DFT results

Q: What does evGW@r2SCAN give for CdBe5Te6 in P31m?
A: The theoretical band gap is 3.17 eV.

Task: estimate the hybrid DFT (HSE06) result for Al3Cu2Pt in Cmmm.
Answer: theoretical band gap 0.00 eV

Task: estimate the r2SCAN+SOC result for HfTaSi in Fmmm.
Answer: theoretical band gap 0.00 eV

In experiments on MoWS2Se2 (alloy, P63/mmc), the optical gap is 1.74 eV (nanostructure, UV-Vis absorbance).
Q: What does HISS+SOC give for MoWS2Se2 in Cm?
A: The theoretical band gap is 1.47 eV.

Q: What does hybrid DFT (HSE06) give for Ti4CO in P2/m?
A: The theoretical band gap is 0.00 eV.

Task: estimate the HISS result for Sc2PBi in P63/mmc (+1% biaxial strain in the (11-20) plane).
Answer: theoretical band gap 0.00 eV

Task: estimate the AM05 result for CuLaO2 in P63/mmc.
Answer: theoretical band gap 2.56 eV

Experiment gives unstrained SiP (Cmc21) a band gap of 1.71 eV.
Q: What does r2SCAN+rVV10 give for SiP in P-3m1 (-1% biaxial strain in the (0001) plane)?
A: The theoretical band gap is 0.70 eV.

Experiment gives SnSe2 (P-3m1) a band gap of 1.05 eV (approximate value).
Task: estimate the rVV10 result for 4H-SnSe2 in P63mc.
Answer: theoretical band gap 0.00 eV

Q: What does DFT (LDA) give for Bi2Sb2S2TeSe3 in Cm (remark: doubtful: the k-points may have missed a band edge, or a crossing of bands)?
A: The theoretical band gap is 0.27 eV.

Task: estimate the AM05 result for PbKSeI in R3m.
Answer: theoretical band gap 2.09 eV

Task: estimate the SCAN+rVV10 result for Zn3MnTe4 in P-42m.
Answer: theoretical band gap 1.51 eV

Q: What does DFT (r2SCAN) give for Cu2TiSi in F-43m?
A: The theoretical band gap is 0.00 eV.

Task: estimate the hybrid DFT (HSE06) result for YLaO3 in R-3.
Answer: theoretical band gap 5.46 eV

In the lab, unstrained InSe (rhombohedral, R3m) shows a band gap of 1.32 eV (indirect).
Q: What does r2SCAN+D3(BJ) give for 3R-InSe (-2.4% uniaxial strain along [11-20])?
A: The theoretical band gap is 0.98 eV.

Q: What does PBEsol+SOC give for Li2NaRbSe2 in P4mm?
A: The theoretical band gap is 1.76 eV.